First-principles data

At the DFT (PBE) level, cubic ZrOS shows a volume of 15.8 Å³ per atom. Measurements on ZrOS (P213) find a volume of 15.40 Å³/atom (diffraction).
At the vdW-DF-cx level, GaAlSb2 in Cm (remark: doubtful: it includes the strain energy of another functional's geometry) shows an energy of formation of -0.10 eV per atom.
According to WC, AlWMo₂ in P2/m, #10 (+1.6% biaxial strain in the (100) plane) has a density of states within about 0.2 eV of the Fermi level of 0.681 states/eV per atom and a mean Fermi velocity of 4.152 10⁵ m/s.
At the DFT (PBEsol) level, K2Sb2ZrS6 in P-3 shows a theoretical smallest direct gap of 1.543 eV.